{"formula": "GeHfO4", "sg": "P2_1, No. 4", "xc": "r2SCAN meta-GGA", "computed bandgap [eV]": 4.65}
{"formula": "TiAl3-type NbGa3", "case": "under 15 GPa pressure", "xc": "GGA-PBE", "remark": "without LO-TO splitting", "highest phonon wavenumber at q = 0 (without LO–TO splitting) [cm-1]": 281}
{"formula": "Mg3Hg3S4Se2", "sg": "Cm, No. 8", "xc": "PBE0@PBE", "computed minimum vertical band gap [eV]": 2.111}
{"formula": "Li2Mg", "sg": "Fd-3m, No. 227", "xc": "MACE-MPA-0 (machine-learned potential)", "volume [A^3/atom]": 19.9}
{"formula": "ordered Ga0.75Al0.25As", "sg": "P3m1, No. 156", "case": "+2.4% strain applied along the [0001] axis", "xc": "GGA-PBEsol", "computed minimum vertical band gap [eV]": 0.409, "measured": "Ga0.75Al0.25As (alloy, F-43m): band gap 1.81 eV (film, 300 K, direct, reflectivity)"}
{"formula": "ordered Zr0.5Ti0.5WSi2", "sg": "Pmm2, No. 25", "case": "(100) in-plane biaxial strain of +0.5%", "xc": "SevenNet-0 (machine-learned potential)", "strain-induced change in total energy [meV atom⁻¹]": 0.474, "mean in-plane normal stress in the tension-positive convention [GPa]": 0.939}
{"formula": "VMo2CrN4", "sg": "P-6m2", "xc": "PET-OMAD-S (machine-learned potential)", "volume [A^3/atom]": 9.0}
{"formula": "LiCu2", "sg": "P-3m1, No. 164", "case": "same cell size and shape as LiAg2", "xc": "r2SCAN meta-GGA", "remark": "without LO-TO splitting", "highest phonon wavenumber at q = 0 (without LO–TO splitting) [cm-1]": 161}
{"formula": "molybdenum ditelluride (MoTe2)", "case": "two-dimensional crystal, biaxial in-plane strain ε = +3%", "xc": "PW91", "strain-induced change in total energy [meV atom⁻¹]": 19.43, "average in-plane stress (tensile positive) [N/m]": 2.748}
{"formula": "SrZrTe6", "case": "sheet, +3.6% biaxial strain in its plane", "xc": "r2SCAN meta-GGA", "near-Fermi-level density of states (DOS, window half-width ≈ 0.2 eV) [states/eV per atom]": 0.451}
{"formula": "TeO3", "sg": "R-3c", "case": "at 10 GPa", "xc": "GGA-PBE", "computed minimum vertical band gap [eV]": 1.548}
{"formula": "Sn3As4", "sg": "I-43d", "xc": "GGA-PBE", "E_form [eV atom⁻¹]": 0.11}
{"formula": "Zr10SiAsSb6", "sg": "P-31m, No. 162", "case": "+2% axial strain along [0001] at fixed cross-section", "xc": "DFT-LDA", "near-Fermi-level density of states (DOS, window half-width ≈ 0.4 eV) [states/eV per atom]": 0.510, "strain-induced change in total energy [meV atom⁻¹]": 5.184, "stress along the uniaxial loading direction (positive for tension) [GPa]": 3.940}
{"formula": "CoNi4Si10", "sg": "I4/mmm, No. 139", "xc": "PET-OMat-S (machine-learned potential)", "Voigt–Reuss–Hill shear modulus [GPa]": 44.44, "Young's modulus (Voigt–Reuss–Hill average) [GPa]": 120.9, "elastic tensor component C11 [GPa]": 211.2, "elastic tensor component C12 [GPa]": 98.55, "elastic tensor component C13 [GPa]": 123.4, "elastic tensor component C33 [GPa]": 183.5}
{"formula": "IrCuAl", "sg": "P3m1, No. 156", "xc": "GGA-PBEsol", "volume [A^3/atom]": 13.4}
{"formula": "Ge2N2O", "sg": "Imm2, No. 44", "case": "-1.5% strain applied along the [010] axis", "xc": "PBE+D3", "volume [A^3/atom]": 13.8, "measured": "unstrained Ge2N2O (Cmc21): volume 13.68 Å³/atom (diffraction)"}
{"formula": "Nb3Ir", "sg": "Pm-3n", "case": "+2.4% biaxial strain in the (001) plane", "xc": "DFT-LDA", "remark": "doubtful: the k-mesh, or the interpolation on it, may be too coarse", "near-Fermi-level density of states (DOS, window half-width ≈ 0.2 eV) [states/eV per atom]": 0.701}
{"formula": "NbWS3Te", "sg": "Pm", "case": "+0.5% biaxial strain in the (001) plane", "xc": "PBE+D3(BJ)", "strain-induced change in total energy [meV atom⁻¹]": 0.407, "mean in-plane normal stress in the tension-positive convention [GPa]": 1.024}
{"formula": "YScTa2O8", "sg": "C2", "xc": "GGA-PBE", "remark": "doubtful", "CBM effective mass [mₑ]": 1.47}
{"formula": "PtCu4", "sg": "Immm, No. 71", "xc": "GGA-PBEsol", "bulk modulus [GPa]": 189}
{"formula": "antiperovskite ZnCNi3", "case": "(001) in-plane biaxial strain of +3%", "xc": "GGA-PBE", "computed bandgap [eV]": 0.00}
{"formula": "ordered SrZr0.5Ti0.5O3", "sg": "P4/mbm, No. 127", "xc": "rigid-ion Morse (force field)", "volume [A^3/atom]": 13.1}
{"formula": "Li2Pb2Mg2O5", "sg": "P-3m1, No. 164", "xc": "HSE06@PBE", "computed bandgap [eV]": 1.00}
{"formula": "In6PAs4Sb", "sg": "R3, No. 146", "xc": "GGA-PBE", "volume [A^3/atom]": 30.1}